Calculated properties

Calculations on Hf2CoIr2NiAl2 (space group No. 115) with DFT (r2SCAN) yield an elastic stiffness constant C13 of 166.7 GPa, an elastic stiffness constant C33 of 262.1 GPa, an elastic stiffness constant C44 of 101.0 GPa, a maximum spin magnetic moment on a single atom of 1.428 μ_B, a Voigt-Reuss-Hill Poisson ratio ν_VRH of 0.335 and a longitudinal sound speed in the polycrystalline material of 4.829 km s⁻¹. Calculations on RuPt6Ni (space group No. 123) with DFT (PBEsol) yield an elastic stiffness constant C13 of 232.9 GPa, an elastic stiffness constant C33 of 387.8 GPa, an elastic stiffness constant C44 of 128.0 GPa, a maximum spin magnetic moment on a single atom of 0.463 μ_B, a Voigt-Reuss-Hill Poisson ratio ν_VRH of 0.338 and a longitudinal sound speed in the polycrystalline material of 4.685 km s⁻¹. Calculations on WRu2Zn (space group P4/mmm) with WC yield an elastic stiffness constant C13 of 199.4 GPa, an elastic stiffness constant C33 of 342.1 GPa, an elastic stiffness constant C44 of 121.2 GPa, a Voigt-Reuss-Hill Poisson ratio ν_VRH of 0.338, a longitudinal sound speed in the polycrystalline material of 5.354 km s⁻¹ and a polycrystalline shear wave velocity of 2.648 km s⁻¹. With DFT (r2SCAN), we obtain for CaCu2Al (space group No. 166) an elastic stiffness constant C13 of 18.08 GPa, an elastic stiffness constant C33 of 88.99 GPa, an elastic stiffness constant C44 of 16.91 GPa, a Voigt-Reuss-Hill Poisson ratio ν_VRH of 0.265, a longitudinal sound speed in the polycrystalline material of 5.083 km s⁻¹ and a polycrystalline shear wave velocity of 2.875 km s⁻¹. With DFT (r2SCAN), we obtain for KSnS2 (space group No. 166) an elastic stiffness constant C13 of 30.42 GPa, an elastic stiffness constant C33 of 72.63 GPa, an elastic stiffness constant C44 of 26.24 GPa, a Voigt-Reuss-Hill Poisson ratio ν_VRH of 0.324, a longitudinal sound speed in the polycrystalline material of 4.129 km s⁻¹ and a polycrystalline shear wave velocity of 2.108 km s⁻¹. With DFT (PBEsol), we obtain for K2InBiI6 (space group No. 146) an elastic stiffness constant C13 of 11.66 GPa, an elastic stiffness constant C33 of 14.27 GPa, an elastic stiffness constant C44 of 7.02 GPa, a Voigt-Reuss-Hill Poisson ratio ν_VRH of 0.364, a longitudinal sound speed in the polycrystalline material of 2.118 km s⁻¹ and a polycrystalline shear wave velocity of 0.979 km s⁻¹. Calculations on LiAl2NbO6 (space group R3) with DFT (PBEsol) yield an elastic stiffness constant C13 of 79.13 GPa, an elastic stiffness constant C33 of 273.2 GPa, an elastic stiffness constant C44 of 73.72 GPa, a Voigt-Reuss-Hill Poisson ratio ν_VRH of 0.283, a longitudinal sound speed in the polycrystalline material of 7.989 km s⁻¹ and a polycrystalline shear wave velocity of 4.397 km s⁻¹. Calculations on AsAt3 (space group No. 148) with r2SCAN+D3(BJ) yield an elastic stiffness constant C13 of 6.41 GPa, an elastic stiffness constant C33 of 21.93 GPa, an elastic stiffness constant C44 of 6.97 GPa and a Voigt-Reuss-Hill Poisson ratio ν_VRH of 0.230. Calculations on K2InH5 (space group P4/mmm) with vdW-DF-cx yield an elastic stiffness constant C13 of 8.32 GPa, an elastic stiffness constant C33 of 58.35 GPa, an elastic stiffness constant C44 of 9.39 GPa, a Voigt-Reuss-Hill Poisson ratio ν_VRH of 0.248, a longitudinal sound speed in the polycrystalline material of 3.609 km s⁻¹ and a polycrystalline shear wave velocity of 2.088 km s⁻¹. Calculations on AuCu2Ag (space group No. 123) with DFT (PBEsol) yield an elastic stiffness constant C13 of 145.7 GPa, an elastic stiffness constant C33 of 168.2 GPa, an elastic stiffness constant C44 of 76.76 GPa, a Voigt-Reuss-Hill Poisson ratio ν_VRH of 0.376, a longitudinal sound speed in the polycrystalline material of 4.080 km s⁻¹ and a polycrystalline shear wave velocity of 1.817 km s⁻¹. Calculations on VIr4Co3 (space group No. 139) with DFT (r2SCAN) (remark: doubtful) yield an elastic stiffness constant C13 of 142.9 GPa, an elastic stiffness constant C33 of 273.4 GPa, an elastic stiffness constant C44 of 193.8 GPa, a maximum spin magnetic moment on a single atom of 2.066 μ_B, a Voigt-Reuss-Hill Poisson ratio ν_VRH of 0.217 and a longitudinal sound speed in the polycrystalline material of 5.024 km s⁻¹. With DFT (PBEsol), we obtain for FeIn5 (space group I4/mcm) an elastic stiffness constant C13 of 44.03 GPa, an elastic stiffness constant C33 of 109.1 GPa, an elastic stiffness constant C44 of 20.31 GPa, a maximum spin magnetic moment on a single atom of 1.845 μ_B, a Voigt-Reuss-Hill Poisson ratio ν_VRH of 0.327 and a longitudinal sound speed in the polycrystalline material of 3.372 km s⁻¹. With DFT (PBEsol), we obtain for InGa2AlAs4 (space group No. 82) an elastic stiffness constant C13 of 49.49 GPa, an elastic stiffness constant C33 of 98.61 GPa, an elastic stiffness constant C44 of 47.94 GPa, a Voigt-Reuss-Hill Poisson ratio ν_VRH of 0.264, an empirically predicted hardness HV of 5.601 GPa and a longitudinal sound speed in the polycrystalline material of 4.802 km s⁻¹. Calculations on MgY2 (space group No. 139) with DFT (r2SCAN) yield an elastic stiffness constant C13 of 30.60 GPa, an elastic stiffness constant C33 of 51.02 GPa, an elastic stiffness constant C44 of 39.04 GPa, a Voigt-Reuss-Hill Poisson ratio ν_VRH of 0.230, a longitudinal sound speed in the polycrystalline material of 4.502 km s⁻¹ and a polycrystalline shear wave velocity of 2.667 km s⁻¹. Calculations on Nb2MoCu (space group P4/mmm) with DFT (PBEsol) yield an elastic stiffness constant C13 of 145.6 GPa, an elastic stiffness constant C33 of 279.6 GPa, an elastic stiffness constant C44 of 64.29 GPa, a Voigt-Reuss-Hill Poisson ratio ν_VRH of 0.342, a longitudinal sound speed in the polycrystalline material of 5.673 km s⁻¹ and a polycrystalline shear wave velocity of 2.781 km s⁻¹. With DFT (r2SCAN), we obtain for Ag3TaS3Te (space group No. 160) an elastic stiffness constant C13 of 17.92 GPa, an elastic stiffness constant C33 of 26.96 GPa, an elastic stiffness constant C44 of 15.31 GPa, a Voigt-Reuss-Hill Poisson ratio ν_VRH of 0.290, a longitudinal sound speed in the polycrystalline material of 2.708 km s⁻¹ and a polycrystalline shear wave velocity of 1.472 km s⁻¹. With DFT (r2SCAN), we obtain for Au3VS3Te (space group No. 160) an elastic stiffness constant C13 of 26.62 GPa, an elastic stiffness constant C33 of 40.69 GPa, an elastic stiffness constant C44 of 18.40 GPa, a Voigt-Reuss-Hill Poisson ratio ν_VRH of 0.304, a longitudinal sound speed in the polycrystalline material of 2.830 km s⁻¹ and a polycrystalline shear wave velocity of 1.502 km s⁻¹. Calculations on AlB2-type CrB2 (space group P6/mmm) with DFT-LDA yield an elastic stiffness constant C13 of 220.8 GPa, an elastic stiffness constant C33 of 401.3 GPa, an elastic stiffness constant C44 of 195.5 GPa, a maximum spin magnetic moment on a single atom of 0.000 μ_B, a Voigt-Reuss-Hill Poisson ratio ν_VRH of 0.262 and a longitudinal sound speed in the polycrystalline material of 9.986 km s⁻¹. As measured, it has a C13 of 119.7 GPa (single crystal, 300 K, rectangular parallelepiped resonance), a C33 of 343.3 GPa (single crystal, 300 K, rectangular parallelepiped resonance), a C44 of 143.1 GPa (single crystal, 300 K, rectangular parallelepiped resonance), an ordered moment of 0.5 μB (hexagonal C32 (AlB2-type), single crystal, for Cr, neutron scattering) and a Poisson's ratio of 0.206 (single crystal, 300 K, rectangular parallelepiped resonance). With r2SCAN+rVV10, we obtain for Pb2SBr2 (space group No. 166) an elastic stiffness constant C13 of 15.07 GPa, an elastic stiffness constant C33 of 27.54 GPa, an elastic stiffness constant C44 of 10.13 GPa and a Voigt-Reuss-Hill Poisson ratio ν_VRH of 0.289. Calculations on TiMnPd6 (space group No. 123) with DFT-LDA yield an elastic stiffness constant C13 of 179.2 GPa, an elastic stiffness constant C33 of 283.1 GPa, an elastic stiffness constant C44 of 122.5 GPa, a maximum spin magnetic moment on a single atom of 3.787 μ_B, a magnetocrystalline anisotropy per atom (positive favours an easy axis over an easy plane) of -0.014 meV atom⁻¹ and a MCA energy density (+ easy axis, − easy plane) of -0.164 MJ/m³. Calculations on LiIrSi2O6 (space group No. 146) with hybrid DFT (HSE06) yield an elastic stiffness constant C13 of 127.7 GPa, an elastic stiffness constant C33 of 390.9 GPa, an elastic stiffness constant C44 of 90.09 GPa, a Voigt-Reuss-Hill Poisson ratio ν_VRH of 0.304, a longitudinal sound speed in the polycrystalline material of 7.347 km s⁻¹ and a polycrystalline shear wave velocity of 3.897 km s⁻¹. Calculations on Bi2Te3 (space group No. 12) with rev-vdW-DF2 (remark: doubtful: it relaxed to a cell whose proportions differ from the given one's by over 8%) yield an elastic stiffness constant C13 of 16.18 GPa, an elastic stiffness constant C33 of 36.35 GPa, an elastic stiffness constant C44 of 8.33 GPa and a Voigt-Reuss-Hill Poisson ratio ν_VRH of 0.303. Calculations on CdSc2SnO6 (space group No. 146) with DFT (PBEsol) yield an elastic stiffness constant C13 of 111.3 GPa, an elastic stiffness constant C33 of 220.2 GPa, an elastic stiffness constant C44 of 60.51 GPa, a Voigt-Reuss-Hill Poisson ratio ν_VRH of 0.331, a longitudinal sound speed in the polycrystalline material of 6.675 km s⁻¹ and a polycrystalline shear wave velocity of 3.353 km s⁻¹. With DFT (r2SCAN), we obtain for SrScS2 (space group No. 166) an elastic stiffness constant C13 of 51.10 GPa, an elastic stiffness constant C33 of 136.3 GPa, an elastic stiffness constant C44 of 65.68 GPa, a Voigt-Reuss-Hill Poisson ratio ν_VRH of 0.226, a longitudinal sound speed in the polycrystalline material of 6.176 km s⁻¹ and a polycrystalline shear wave velocity of 3.675 km s⁻¹.